* (010) Ga3As2Sb surface in Imm2, 18.5-Å-thick slab: DFT (PBE) electron affinity 3.97 eV
* anduoite (RuAs2), (100) surface plane, 13.7-Å-thick slab: HSE03 (remark: doubtful: the step to a band edge, which was taken from another method's bands, may not hold here) computed band gap 0.00 eV; vs expt.: bulk RuAs2 (Pnnm): band gap = 0.69 eV (powder, temperature-dependent resistivity)
* HfSe2 in P63/mmc, sheet, 4 layers: PBE+D3(BJ) mean distance to the nearest neighbour 2.690 Å
* ordered Cs0.5Rb0.5TlBi2O4 in C2: DFT (PBE) formation energy -1.08 eV/atom
* ZnSe, (10-10) film, about 10 Å thick, with O for the outermost Se: DFT (PBEsol) electron affinity 4.48 eV
* Al4B2P5N in P1: DFT (PBE) formation energy -0.50 eV/atom
* ordered ScSbSe1.5S0.5Te, free-standing 2D crystal: DFT (LDA) (remark: doubtful) ionization energy 6.35 eV
* RuZrSr2O6 in I4/m, neutral O vacancy (6-fold site), 30-atom supercell, elemental reference states: MACE-MPA-0 (machine-learned potential) formation energy 4.52 eV
* CdZn2S3 in I-4m2, In substituting for Cd, 1 in 5: PBE+D3 substitution energy 1.08 eV
* Ba2MnMoO6 in Fm-3m, N substituting for O, 4.17% N: DFT (PBEsol) (remark: doubtful: the moment doesn't fit the electron count, so bands are partly filled on this k-mesh) net spin moment of the cell 15.43 μB, largest spin moment on one atom 3.731 μB
* (11-20) HfSiC2 surface in R3m, 6.6-Å-thick slab: DFT (PBE) surface energy 1.51 J/m2
* Pt3NaB in P6/mmm, neutral interstitial B, simulation box of 30 atoms: LAK density of states within about 0.4 eV of the Fermi level 0.239 states/eV per atom
* Sn2CuAg5 in Pm, Au dopant on an Ag site (site 3 of 5), 20% Au substitution: DFT (LDA) density of states within about 0.4 eV of the Fermi level 0.262 states/eV per atom
* YPtBi in F-43m, neutral Bi vacancy, 24-atom cell: LAK computed gap between filled and empty levels 0.000 eV
* (100) ordered W0.5Mo0.5GeSi surface in C2/m, 16.0-Å-thick slab: DFT (PBEsol) mean distance to the nearest neighbour 2.601 Å, distance between the film's outermost nuclei 14.81 Å, shortest distance between two atoms 2.505 Å
* NiPtGeSi in Pmn21: DFT (PBEsol) volume 14.1 Å³/atom
* Ga4AlP5 in Imm2, (100) surface, 7.8 Å film: PBE0@PBE computed smallest direct gap 2.689 eV
* BiInAg2Li4 in R3m, neutral Bi-on-Li antisite defect (site 4 of 4), 32-atom supercell, elemental reference states: DFT (PBEsol) formation energy 1.20 eV
* GeS2 in P42/nmc: DFT (LDA) (remark: doubtful: it includes the strain energy of another functional's geometry) formation energy -0.37 eV/atom; vs expt.: GeS2 (phase not stated): formation enthalpy = -125.4 kJ/mol (298 K)
* La2ScAlO6 in R-3, neutral Sc-on-La antisite, 30-atom cell: hybrid DFT (HSE06) computed widest gap near the Fermi level 5.846 eV, computed gap between filled and empty levels 5.846 eV
* ordered Si1.5Ge0.5C in I-4m2: MACE-MPA-0 (machine-learned potential) volume 13.3 Å³/atom
* Ge2SeS, sheet: hybrid DFT (HSE06) (remark: doubtful: it includes the strain energy of another functional's geometry) energy of mixing from GeSe and GeS as such sheets 11.99 meV/atom
* Be2Co4GaGe in R-3m, (11-20) surface, 3.8 Å film: DFT (PBEsol) mean distance to the nearest neighbour 2.289 Å, distance between the film's outermost nuclei 2.530 Å, shortest distance between two atoms 2.225 Å
* (100) C16 CuAl2 surface, 9.0-Å-thick slab: DFT (r2SCAN) surface energy 1.46 J/m2
* SnZrSSe3 in Cm, free-standing 2D crystal, 2-layer stack: HSE06@PBE (remark: doubtful) ionization energy 6.43 eV
* Nb2CN in R-3m, (10-10) surface, 4.5 Å film: DFT (PBE) (remark: doubtful: it includes the strain energy of another functional's geometry) surface energy 2.69 J/m2
* Si3CGe2 in Cm: GFN1-xTB (tight binding) density of states within about 0.4 eV of the Fermi level 0.111 states/eV per atom
* (010) NiFeB2 surface in P21/m, 6.0-Å-thick slab: DFT (PBEsol) (remark: doubtful) work function 5.34 eV
* NiCoSi4 in R-3m, neutral Co vacancy, simulation box of 24 atoms: DFT (PBE) density of states within about 0.4 eV of the Fermi level 0.249 states/eV per atom
* (11-20) AlGa2P2As surface in P3m1, 5.9-Å-thick slab: HSE06@PBE ionization energy 5.77 eV
* InBP2 in R3m, Se dopant on a P site (4-fold site), substitution level 1/14: vdW-DF (remark: doubtful) density of states within about 0.4 eV of the Fermi level 0.157 states/eV per atom
* ordered Al0.25In0.5Ga0.25As0.25P0.75 in Cm: DFT (PBEsol) volume 23.3 Å³/atom